Benchmark for 2H-MoSe2

Band gap: measured: 1.08 eV (2H, 300 K, photocurrent spectroscopy); 1.1 eV (n-type); 1.09 eV (indirect, bulk) | calculated: MS2 1.32 eV; r²SCAN with spin-orbit coupling, on the r²SCAN+rVV10 structure 0.99 eV; G0W0@r²SCAN, plus r²SCAN's shift by spin-orbit coupling, on the r²SCAN+rVV10 structure 1.27 eV; DFT-HSE06 1.43 eV; r²SCAN+rVV10 0.98 eV; revTPSS 1.04 eV; DFT-PBE 1.41 eV; r²SCAN+D4 1.00 eV; PBE+U 1.19 eV; G0W0@HSE06, on the r²SCAN+rVV10 structure 1.39 eV; DFT (LDA) 0.72 eV; GW (G0W0@r²SCAN) 1.28 eV; PBE0, on the r²SCAN+rVV10 structure 2.05 eV; G0W0@r²SCAN 1.29 eV
Static dielectric constant: measured: 17.8 (2H, in the basal plane, infrared reflectivity); 20 (in the basal plane) | calculated: DFT-PBEsol 13.8; DFT-HSE06 10.9; DFT-r2SCAN 13.1; HSE06+D3 13.7; PBE+D3 14.8; HSEsol 12.3; r²SCAN and r²SCAN+rVV10 13.1; DFT (LDA) 14.6; PBE0 10.8; r²SCAN+D4 13.2; PBE+U 14.7; DFT-PBE 11.3; r²SCAN+rVV10 13.2; r²SCAN0 11.6
Cohesive energy: measured: 4.55 eV per atom (heats of formation) | calculated: r²SCAN+rVV10 4.56 eV/atom; DFT-r2SCAN 4.31 eV/atom